Computed values

PBEsol run on Ni5Al (Cmmm), -4.5% uniaxial strain along [001], other dimensions held finished: magnetic moment per atom = 0.20 μB/atom
r2SCAN run on cubic Sr2Cu (Fm-3m, no. 225) finished: V/N = 36.7 Å^3/atom
PBEsol run on trigonal CsNaZn2P2 (P-3m1, no. 164) finished: hole effective mass m_h* harmonically averaged over directions = 0.198 m0, G_Hill = 28.29 GPa, aggregate Young's modulus Y (VRH) = 69.19 GPa, elastic stiffness constant C11 = 124.4 GPa, elastic stiffness constant C12 = 35.90 GPa
DD-RSH-CAM run on monoclinic RhAlCl6 (C2, no. 5) finished: calculated bandgap energy = 5.44 eV
optB88-vdW run on monoclinic Ga3AlNSbAs2 (Pm, no. 6) finished: D(E) averaged from about 0.4 eV below to about 0.4 eV above E_F = 0.107 states/eV per atom
r2SCAN+rVV10 run on trigonal Ta2Mo2S7Se (P3m1, no. 156) finished: formation energy per atom = -0.96 eV atom⁻¹
MS-PBEl run on orthorhombic Zr4N (Cmmm, no. 65) finished: D(E) averaged from about 0.2 eV below to about 0.2 eV above E_F = 0.639 states/eV per atom
r2SCAN run on monoclinic Ni9Cu2Ag (C2/m, no. 12) finished: average distance from Cu to its 12 nearest neighbors = 2.548 Å, average distance from Ag to its 12 nearest neighbors = 2.559 Å
LDA run on 1T-NiTe2 (P-3m1) finished: V/N = 21.1 Å^3/atom; vs experimental value: volume = 22.94 Å³/atom (diffraction)
r2SCAN run on monoclinic Cs2Li3I5 (C2/m, no. 12), 6 GPa finished: V/N = 30.5 Å^3/atom
r2SCAN run on monoclinic Ag2Ga2SeSTe2 (C2, no. 5), (001) plane strained biaxially by +0.5% finished: strain energy E_s = 0.302 meV atom⁻¹, mean in-plane stress σ_∥ (positive = tensile) = 0.369 GPa
PBEsol run on orthorhombic vanadium(V) oxide (Pmmn, no. 59), (100) plane strained biaxially by -1.5% (remark: without LO-TO splitting) finished: top zone-centre optical mode = 1030 cm⁻¹; vs experimental value: unstrained V2O5 (Pmmn): highest zone-centre phonon = 992 cm⁻¹ (Raman spectroscopy)
r2SCAN run on tetragonal Mg2CdZn2S5 (I-4m2, no. 119), (001) plane strained biaxially by -1.5% finished: lowest zone-center optical phonon frequency (negative if imaginary) = 46.37 cm⁻¹, mean electronic dielectric constant ε_∞ = 4.704, directionally averaged long-wavelength refractive index = 2.169, birefringence (n_e − n_o) = -0.001
r2SCAN run on HCoO2 (Cmc21) (remark: doubtful: it includes the strain energy of another functional's geometry) finished: formation energy per atom = -1.23 eV atom⁻¹
rVV10 run on rhombohedral AsScSeTe2 (R-3m, no. 166) (remark: doubtful: the gap is so narrow that the bands may be inverted) finished: hole effective mass m_h* harmonically averaged over directions = 0.140 m0
PET-OMAD-S (machine-learned potential) run on tetragonal Ti3InAl2 (P4/mmm, no. 123) (remark: without LO-TO splitting) finished: top zone-centre optical mode = 315 cm⁻¹